DFT results

## TaMnIr2 [Pmmm, No. 47], under 6 GPa pressure
PET-OMat-S (machine-learned potential) results
remark: not the ground state
atomic volume: 14 Å³/atom

## IrRh4 [I4/m, No. 87]
r²SCAN results
atomic volume: 14 Å³/atom

## Li3AsSe4 [P-43m, No. 215]
GGA-PBEsol results
atomic volume: 24 Å³/atom

## BaTa4S6 [P4/mmm, No. 123]
r²SCAN results
atomic volume: 20 Å³/atom

## PtAuAg2 [R-3m], -2.4% uniaxial strain along [0001]
PET-MAD-S 1.6 (machine-learned potential) results
atomic volume: 17 Å³/atom

## ScMgAg2Au3 [C2, No. 5]
GGA-PBEsol results
atomic volume: 18 Å³/atom

## Pt2CoNi9 [P4/mmm, No. 123]
GGA-PBEsol results
atomic volume: 11 Å³/atom

## La2Sc4Sb2S [Cm, No. 8]
r²SCAN+D3(BJ) results
atomic volume: 26 Å³/atom

## PtAg3 [Pm-3m, No. 221], under 4 GPa pressure
GGA-PBEsol results
atomic volume: 16 Å³/atom

## TaIr3 [I4/mmm, No. 139]
HSE results
atomic volume: 15 Å³/atom
experimental value: TaIr3 (Pm-3m): volume = 14.67 Å³/atom (diffraction)

## BaAuLiGe2 [I-4m2, No. 119]
TM results
atomic volume: 22 Å³/atom

## KLi2LaBr6 [R3, No. 146]
MACE-MPA-0 (machine-learned potential) results
atomic volume: 31 Å³/atom